Simulation summary

Within r2SCAN, Cu(AsF6)F in Imma is found to have a volume per atom of 14.0 Å3/atom.

MgZrO3 in R3c was studied in DD-r²SCANH with spin-orbit coupling, where its calculated VBM–CBM gap equals 7.60 eV.

Within PBEsol, TaNaO3 in R3c, rhombohedral is found to have a static dielectric constant ε0 of 120.6. When TaNaO3 (Pnma) is measured, the static permittivity is 113.8 (polycrystal, microwave measurement at 3.52 GHz).

Within r2SCAN, LiBF4 in Cmcm, orthorhombic is found to have an electronic dielectric constant of 1.86.

Ho3Ru2Ge3 in Cmcm was studied in r²SCAN+rVV10, where its heat of formation equals -0.88 eV per atom.

Within r²SCAN+rVV10, Hg3Ba3Si2O8 in C2/m, monoclinic is found to have a volume per atom of 20.9 Å3/atom.

Within r2SCAN, AlRe in P4/nmm, tetragonal is found to have a volume per atom of 14.1 Å3/atom.

Al2CuMo2B2 in Cmmm, orthorhombic was studied in r2SCAN, where its incompressibility equals 204 GPa.

Li2CoO2F in R3m (no spin) was studied in r²SCAN+U, where its volume per atom equals 8.2 Å3/atom.

tetragonal rutile VO2 was studied in r2SCAN, where its calculated VBM–CBM gap equals 0.00 eV. As measured, VO2 (P21/c) has a band gap of 0.6 eV (298 K).

Within PBEsol, Pd2HgZn in I4/mmm is found to have a heat of formation of -0.37 eV per atom.

Within PBEsol, quasi-harmonic to first order, D022 HfAl3 in I4/mmm is found to have a direction-averaged linear CTE at 300 K from PBEsol of 10.4 10⁻⁶/K, an average αL (PBEsol, 300–1000 K) of 11.3 10⁻⁶/K and an average Grüneisen parameter at 300 K (PBEsol) of 1.54.

Ga3NiEr2 in Cm, monoclinic was studied in r2SCAN, where its heat of formation equals -0.71 eV per atom.

Ca2N in P-3m1, trigonal was studied in r²SCAN+rVV10, where its magnetic moment per atom equals 0.00 μB/atom.

Within r2SCAN, RuP4 in C2/m, monoclinic is found to have a magnetic moment per atom of 0.00 μB/atom.

Within r²SCAN+rVV10, ScC2O3 in P-1, triclinic is found to have a minimum optical vibrational frequency of 134 cm⁻¹, a highest zone-centre phonon wavenumber with the longitudinal-optical (LO) correction of 1833 cm⁻¹, a total bandwidth of hyperbolic dispersion of 615 cm⁻¹ and a lowest polar phonon frequency of 134 cm⁻¹.

Within r²SCAN+rVV10, In2TeCl6 in Fm-3m, cubic is found to have a magnetic moment per atom of 0.00 μB/atom.

alpha-Zr2N2S was studied in r2SCAN, where its heat of formation equals -1.97 eV per atom.

YNdSbTe3 in Pmm2, orthorhombic was studied in r²SCAN+rVV10, where its volume per atom equals 29.2 Å3/atom.

Within r²SCAN, for the best-conducting or the mean polarisation, HfSiS in P4/nmm is found to have an energy of the lowest-lying plasmon mode for the most conducting or the mean polarization of 20.94 eV.

LiPH2S2 in C2/m, monoclinic was studied in r²SCAN+D4, where its heat of formation equals -0.55 eV per atom.

Within r2SCAN, InMg2B3 in P-6m2, hexagonal is found to have a mass density of 4.19 g cm⁻³, an energy of cohesion of 4.20 eV per atom and a density of states at the Fermi level of 0.257 per eV per atom.

SnPtSb in P21/c, monoclinic (temperature: 300) was studied in Boltzmann equation in PET-MAD, on a structure that the potential relaxed and DFT didn't, where its off-diagonal share of the lattice thermal conductivity at 300 K in an MLIP-based BTE calculation equals 2 %, its four-phonon scattering fraction for heat-carrying phonons at 300 K (BTE, MLIP) equals 5 % and its thermal-conductivity-weighted median phonon mean free path at 300 K from the BTE with a machine-learning interatomic potential equals 56.2 nm.

ZrHfCl6 in P-31m, trigonal was studied in r²SCAN+rVV10, where its calculated lowest direct bandgap equals 0.30 eV.